Calculated properties

orthorhombic HfN2Zn in Pna21, No. 33 by r2SCAN meta-GGA => atomic volume 13.4 Å³/atom
orthorhombic PbSe2Sn in Amm2, No. 38 by vdW-DF3-opt2 => formation energy per atom -0.49 eV per atom
rhombohedral O3TiV in R3c, No. 161 by r2SCAN+U => bulk modulus 195 GPa
orthorhombic Ga2HoPd in Cmcm, No. 63, (041)-oriented surface by r2SCAN meta-GGA => E_surf 1.39 J/m²
rhombohedral CsDyTe2 in R-3m, No. 166 by HSE06 hybrid DFT (remark: 4f levels left out) => calculated electronic band gap 1.98 eV
rhombohedral HoLiTe2 in R-3m, No. 166 by r2SCAN meta-GGA => formation energy per atom -1.52 eV per atom
cubic N16Sc12Zr3 in Im-3m, No. 229 by r2SCAN meta-GGA => atomic volume 11.9 Å³/atom
tetragonal B16La15Pt44 in P4, No. 75 by r2SCAN meta-GGA => atomic volume 16.8 Å³/atom
orthorhombic O3Sc2 in Pbcn, No. 60, (201)-oriented surface by r2SCAN meta-GGA (remark: perhaps lowered by a distortion) => E_surf 1.61 J/m²
orthorhombic B3Co2NiTaW2 in Amm2, No. 38, (122)-oriented surface by r2SCAN meta-GGA => E_surf 3.12 J/m²
monoclinic NO27STa7Zn8 in Pm, No. 6 by DFT (PBEsol) => atomic volume 13.1 Å³/atom
rhombohedral Rh2Si3Te3 in R-3, No. 148 by r2SCAN+rVV10 => ρ 6.54 g/cm3, energy above the convex hull of competing phases 42 meV per atom, atomization energy per atom 4.62 eV per atom
tetragonal Hg2Ra9Se9 in I4/mmm, No. 139 by r2SCAN+rVV10 => formation energy per atom -2.01 eV per atom
orthorhombic Al2LiSbTe2 in Cmc21, No. 36 by r2SCAN+rVV10 => net magnetization 0.00 μ_B/atom
rhombohedral CuO3Ta in R-3c, No. 167 by r2SCAN+rVV10 => calculated electronic band gap 0.91 eV [experiment: band gap 2.23 eV (powder, diffuse reflectance)]
trigonal CI2Sc2 in P-3m1, No. 164 by HSE06 hybrid DFT => calculated electronic band gap 0.74 eV